At the PET-OMat-S (machine-learned potential) level, tetragonal TiPtCoAl [P4mm, #99] shows a volume of 14.1 Å³/atom.
At the PET-OMAD-S+D3(BJ) (machine-learned potential) level, CdCl2-type cadmium(II) bromide shows a volume of 26.8 Å³/atom.
Measurements on ZnS (F-43m) at ambient pressure find a volume of 19.84 Å³/atom (diffraction). At the rSCAN level, cubic zinc(II) sulfide (at a pressure of 10 GPa) shows a volume of 17.6 Å³/atom.
At the EAM (force field) level, cubic CoCuAl2 [Fm-3m, #225] shows a volume of 13.3 Å³/atom.
At the PBEsol level, tetragonal Ru2AlSi [P4/mmm, #123] shows a volume of 12.6 Å³/atom.
At the r2SCAN level, trigonal HfZr2CN2 [P3m1, #156] shows a volume of 12.2 Å³/atom.
Measurements on La2O3 (Ia-3) at ambient pressure find a volume of 18.62 Å³/atom (diffraction). According to PBEsol, hexagonal lanthanum(III) oxide (at a pressure of 6 GPa) has a volume of 15.3 Å³/atom.
Experiment gives InP (F-43m) a volume of 25.27 Å³/atom (diffraction). At the PBE level, ZB indium(III) phosphide shows a volume of 26.4 Å³/atom.
At the AM05 level, trigonal ZrSiC2 [P3m1, #156] shows a volume of 13.2 Å³/atom.
At the PBEsol level, cubic perovskite caesium cadmium fluoride [Pm-3m, #221] shows a volume of 17.9 Å³/atom.
According to WC, AlB2-type niobium diboride (+1% strain applied along the [0001] axis) has a volume of 9.2 Å³/atom.
As measured, Os (P63/mmc) at ambient pressure has a volume of 13.99 Å³/atom (diffraction). At the PET-OMAD-S (machine-learned potential) level, hexagonal close-packed osmium (at a pressure of 4.5 GPa) shows a volume of 13.7 Å³/atom.
Experiment gives CoSi2 (Fm-3m) at ambient pressure a volume of 12.87 Å³/atom (diffraction). According to AM05, fluorite-type CoSi2 [Fm-3m] (at 2 GPa) has a volume of 12.3 Å³/atom.
At the PBEsol level, trigonal Ga3AlP4 [P3m1, #156] shows a volume of 20.2 Å³/atom.
Experimentally, CaCN2 (R-3m) at ambient pressure has a volume of 14.54 Å³/atom (diffraction). According to PBEsol, CaCN2 [R-3m] (at 5 GPa) has a volume of 13.4 Å³/atom.
When InAs (F-43m) is measured, the volume is 27.79 Å³/atom (diffraction). According to PBE+D3(BJ), zinc-blende indium(III) arsenide has a volume of 28.9 Å³/atom.
According to LDA, LiAsF6 [R-3] has a volume of 10.1 Å³/atom.
In the lab, unstrained ZnTe (F-43m) shows a volume of 28.08 Å³/atom (diffraction). At the bond-order (force field) level, sphalerite zinc telluride ((111) plane strained biaxially by +0.5%) shows a volume of 27.5 Å³/atom.
In experiments on SrS (Fm-3m) at ambient pressure, the volume is 27.27 Å³/atom (diffraction). According to r2SCAN, B1 strontium sulphide (at a pressure of 4 GPa) has a volume of 25.9 Å³/atom.
At the PET-OMAD-S (machine-learned potential) level, trigonal SrAlGeH [P3m1, #156] shows a volume of 18.7 Å³/atom.
At the PET-OMAD-S (machine-learned potential) level, Ti2AlN [P63/mmc] (+1.2% biaxial strain in the (0001) plane) shows a volume of 13.1 Å³/atom.
In the lab, LiF (Fm-3m) shows a volume of 8.17 Å³/atom (diffraction). At the PET-OMAD-S (machine-learned potential) level, cubic lithium fluoride [Fm-3m, #225] shows a volume of 8.0 Å³/atom.
Experimentally, CdTe (F-43m) at ambient pressure has a volume of 34.01 Å³/atom (diffraction). According to Stillinger-Weber (force field), wurtzite cadmium(II) telluride [P6_3mc, #186] (at a pressure of 6 GPa) has a volume of 29.1 Å³/atom.
In experiments on CdS (F-43m), the volume is 24.81 Å³/atom (diffraction). According to PET-OMAD-S (machine-learned potential), rock-salt cadmium(II) sulfide has a volume of 19.7 Å³/atom.